We ran r²SCAN on Bi₃In₄P in P4̄3m, #215 (on the lattice of In4AsBi3) (remark: without LO-TO splitting) and found that its highest optical phonon frequency at Γ is 251 cm^-1.
When SrLaAg2Ga2 in P-3m1 (+2.4% uniaxial strain along [11-20]) is calculated with r²SCAN (remark: doubtful: the k-mesh, or the interpolation on it, may be too coarse; without LO-TO splitting), the highest optical phonon frequency at Γ is 154 cm^-1.
When α-quartz germania in P3₁21, #152 (-1.5% biaxial strain in the (0001) plane) is calculated with HSE (remark: without LO-TO splitting), the highest optical phonon frequency at Γ is 969 cm^-1. Experiment gives unstrained GeO2 (P3121) a highest zone-centre phonon of 960 cm⁻¹ (Raman).
When ZrSe2 in Pbca is calculated with GGA-PBEsol (remark: without LO-TO splitting), the highest optical phonon frequency at Γ is 259 cm^-1.
We ran GGA-PBEsol on BeP₂Sn in I4̄2d, #122 (remark: without LO-TO splitting) and found that its highest optical phonon frequency at Γ is 593 cm^-1.
We ran optPBE-vdW on Sb₄Se₃ in R3̄m, #166 (+2% uniaxial strain along [1-100]) (remark: without LO-TO splitting) and found that its highest optical phonon frequency at Γ is 184 cm^-1.
When CaCuGaAl2 in I4mm is calculated with GGA-PBEsol (remark: without LO-TO splitting), the highest optical phonon frequency at Γ is 295 cm^-1.
When C₆NbTa₄V in P3m1, #156 is calculated with GGA-PBEsol (remark: without LO-TO splitting), the highest optical phonon frequency at Γ is 691 cm^-1.
We ran HISS on TiZr₅ in C2/m, #12 (remark: doubtful: it relaxed to a cell whose proportions differ from the given one's by over 8%; without LO-TO splitting) and found that its highest optical phonon frequency at Γ is 234 cm^-1.
We ran HISS on Ag₂BaSe₄Si in I4̄2m, #121 (+1.5% biaxial strain in the (001) plane) (remark: without LO-TO splitting) and found that its highest optical phonon frequency at Γ is 428 cm^-1.
We ran GGA-PBEsol on Cl₆InKLi₂ in R3̄, #148 (remark: without LO-TO splitting) and found that its highest optical phonon frequency at Γ is 321 cm^-1.
When In₃PSb₂ in I4̄m2, #119 is calculated with PET-MAD-S 1.6 (machine-learned potential) (remark: without LO-TO splitting), the highest optical phonon frequency at Γ is 275 cm^-1.
When Na₂S₄SnTh in P2/m, #10 is calculated with HSE (remark: without LO-TO splitting), the highest optical phonon frequency at Γ is 295 cm^-1.
We ran r²SCAN on In₂Te in Cmcm, #63 (+1% biaxial strain in the (100) plane) (remark: without LO-TO splitting) and found that its highest optical phonon frequency at Γ is 109 cm^-1.
We ran GGA-PBEsol on LiTe₂V in P6₃/mmc, #194 (-1% biaxial strain in the (0001) plane) (remark: without LO-TO splitting) and found that its highest optical phonon frequency at Γ is 353 cm^-1.
When ordered Ge₀.₅Si₀.₅C in R3m, #160 (+0.5% uniaxial strain along [0001]) is calculated with GGA-PBEsol (remark: without LO-TO splitting), the highest optical phonon frequency at Γ is 919 cm^-1.
When N₂ScZr in P4/mmm, #123 (-0.5% uniaxial strain along [110]) is calculated with HSE (remark: without LO-TO splitting), the highest optical phonon frequency at Γ is 534 cm^-1.
We ran SevenNet-0 (machine-learned potential) on ScSbS in P4/nmm (remark: without LO-TO splitting) and found that its highest optical phonon frequency at Γ is 198 cm^-1.
We ran LDA on tungsten(VI) oxide in Pm3̄m, #221 (+4.5% shear strain between [001] and [110]) (remark: without LO-TO splitting) and found that its highest optical phonon frequency at Γ is 633 cm^-1.
We ran r²SCAN on TiPt2Ga in P63/mmc (remark: without LO-TO splitting) and found that its highest optical phonon frequency at Γ is 242 cm^-1.
We ran LDA on Heusler FeCo2Ge in Fm-3m (remark: without LO-TO splitting) and found that its highest optical phonon frequency at Γ is 255 cm^-1.
We ran GGA-PBEsol on titanium diselenide in Pbcn, #60 (-0.8% biaxial strain in the (001) plane) (remark: without LO-TO splitting) and found that its highest optical phonon frequency at Γ is 324 cm^-1.
We ran HSE on AgPd₂Sc₃ in P4/mmm, #123 (remark: without LO-TO splitting) and found that its highest optical phonon frequency at Γ is 263 cm^-1.
When CoGeMn₂ in F4̄3m, #216 (-1% biaxial strain in the (001) plane) is calculated with r²SCAN (remark: doubtful: the run may have ended in a false, metastable or unconverged electronic or spin state; without LO-TO splitting), the highest optical phonon frequency at Γ is 276 cm^-1.